DFT results

PBE predicts that TiVW₂N₂ [C222₁] has an atomic volume of 11.7 Å3/atom.

MS2 gives ZrHfN₂ [P4/mmm] an atomic volume of 11.7 Å3/atom.

PBEsol gives BaSrHfZrO6 [F-43m] a theoretical density of 6.910 g/cm3, a mean nearest-neighbour distance of 2.236 angstrom, a unit cell dimension a of 8.280 angstrom and an avg. NN distance at the Zr site (6 neighbors) of 2.080 angstrom.

r²SCAN+rVV10 predicts that BiSeI (bismuth selenoiodide) [Pnma] (cell parameters taken from BiSI) (remark: doubtful) has a harmonic mean of the directional hole effective masses of 0.563 m_e.

r²SCAN+rVV10 gives CdCl2-type nickel iodide a magnetic moment of 0.00 μB per atom.

LDA gives TaNbCo6 [Fm-3m] a heat of formation of -0.31 eV/atom.

PBE+D3(BJ) gives Ga₃InSb₄ [P3m1] a heat of formation of -0.06 eV/atom.

r2SCAN gives Hf₃SnO₈ [P4̄m2] a calculated bandgap of 2.98 eV.

PBEsol predicts that HfWC2 [P4/mmm] (on the lattice of HfTaC2) has an elastic modulus C13 of 97.49 GPa, an elastic modulus C33 of 626.4 GPa, an elastic modulus C44 of 172.1 GPa, a Poisson's ratio νH in the Hill approximation of 0.214, a polycrystalline longitudinal sound velocity of 6.137 km/s and a speed of sound (shear waves, polycrystal) of 3.701 km/s.

As measured, TiNiSn (F-43m) has a shear modulus of 67.5 GPa (half-Heusler, isotropic polycrystal, printed as c44, RUS), a Young's modulus of 171.6 GPa (half-Heusler, polycrystal, hot-pressed, RUS) and a Poisson's ratio of 0.271 (half-Heusler, polycrystal, hot-pressed). SevenNet-0+D3(BJ) (machine-learned potential) predicts that half-Heusler TiNiSn [F-43m] has a VRH shear modulus G of 28.94 GPa, a Young's modulus (Voigt–Reuss–Hill average) of 80.67 GPa, an elastic modulus C11 of 186.2 GPa, an elastic modulus C12 of 97.12 GPa, an elastic modulus C44 of 21.54 GPa and a Poisson's ratio νH in the Hill approximation of 0.394.

PBEsol predicts that In2Ga2SbBi3 [Pm] (remark: doubtful: the k-mesh, or the interpolation on it, may be too coarse) has a DOS near EF (about ±0.2 eV) of 0.253 states/eV per atom.

MACE-MPA-0+D3(BJ) (machine-learned potential) gives GaAl3N4 [Pm] (-1% biaxial strain in the (010) plane) a strain-induced change in total energy of 2.305 meV atom⁻¹ and a direction-averaged in-plane stress σip (positive for tension) of -3.430 GPa.

PBEsol predicts that ZrTa₃Si₄ [Pmm2] has an atomic volume of 16.1 Å3/atom.

As measured, CsCuCl3 (P6122) at ambient pressure has a volume of 26.94 Å³/atom (diffraction). PBE predicts that high-temperature hexagonal cesium copper trichloride (at 1 gigapascals) has an atomic volume of 26.6 Å3/atom.

rigid-ion Morse (force field) gives MgSnO₃ (magnesium metastannate) [R3c] (-3% [0001] uniaxial strain, lateral dimensions fixed) (remark: without LO-TO splitting) a maximum zone-center phonon frequency (no LO-TO splitting) of 831 cm⁻¹.

Experimentally, unstrained Ni (fcc, Fm-3m) has a saturation moment per atom of 0.61 μB (0 K). rSCAN gives hcp nickel ((0001)-plane biaxial strain: +1.5%) a magnetic moment of 0.67 μB per atom.